DFT results

Calculations on NaYS2 (R-3m) with HSE06 hybrid DFT yield a theoretical band gap of 3.23 eV. Experiment gives NaYS2 (R-3m) a band gap of 4.01 eV (doped, band edge in photoluminescence excitation).
With HSE06 hybrid DFT, we obtain for SnBrF (Pnma) a theoretical band gap of 3.32 eV.
Calculations on FeSiSe (Pmn2₁) with HSE06 hybrid DFT yield a theoretical band gap of 1.28 eV.
Calculations on SrGeSe₂ (Cc) with HSE06 hybrid DFT yield a theoretical band gap of 2.09 eV.
Calculations on BaI2F (P4/nmm) with rev-vdW-DF2 yield a theoretical band gap of 0.00 eV.
With HSE06 hybrid DFT, we obtain for Li2TiWO6 (Pnn2) a theoretical band gap of 3.66 eV.
Calculations on SrPb(TeO3)2 (Pm) with HSE06 hybrid DFT yield a theoretical band gap of 2.72 eV.
Calculations on SnPoF₆ (Fm-3m) with r2SCAN meta-GGA yield a theoretical band gap of 2.57 eV.
Calculations on Ba2PbHfO6 (R-3) (start: r²SCAN) with GW (G0W0 from r2SCAN) yield a theoretical band gap of 4.20 eV.
Calculations on tungsten(V) oxytrichloride (Immm) with HSE06 hybrid DFT yield a theoretical band gap of 1.21 eV.
Calculations on BaSrHfZrO6 (P4mm) with HSE06 hybrid DFT yield a theoretical band gap of 4.94 eV.
Calculations on Au₃K₂RbSb₂ (R-3m) (start: r²SCAN) with GW (G0W0 from r2SCAN) yield a theoretical band gap of 1.58 eV.
Calculations on ZnPO₃I (P2₁) with r2SCAN+rVV10 yield a theoretical band gap of 3.76 eV.
With HSE06 hybrid DFT, we obtain for 2H-cadmium diiodide (P-3m1) a theoretical band gap of 3.25 eV. Experimentally, it has a band gap of 3.48 eV (an indirect gap, at 77 K, by optical absorption, on a single crystal).
With r2SCAN meta-GGA, we obtain for LaPbO₂Br (Cmcm) a theoretical band gap of 3.37 eV.
With HSE06 hybrid DFT, we obtain for YbHCl (P4/nmm) a theoretical band gap of 2.57 eV.
With HSE06 hybrid DFT, we obtain for LiAlH4 (I41/a) a theoretical band gap of 5.08 eV.
With r2SCAN+D4, we obtain for CdBi₂S₄ (C2/m) a theoretical band gap of 1.67 eV.
With HSE06 hybrid DFT, we obtain for dipotassium tetraborate (P-1) a theoretical band gap of 6.38 eV.
Calculations on Cs2AuScI6 (P4/mmm) with G0W0 with spin-orbit coupling yield a theoretical band gap of 1.43 eV.
Calculations on Zn₅Sb₂Br₄ (C2) with DD-RSH-CAM with spin-orbit coupling yield a theoretical band gap of 2.52 eV.
With r2SCAN meta-GGA, we obtain for potassium bromate (R3m) a theoretical band gap of 4.05 eV.
Calculations on NbZrBC (Cmcm) with GGA-PBE yield a theoretical band gap of 0.00 eV.
Calculations on C₃H₃O₃N₃ (R32) with HSE06 hybrid DFT yield a theoretical band gap of 6.48 eV.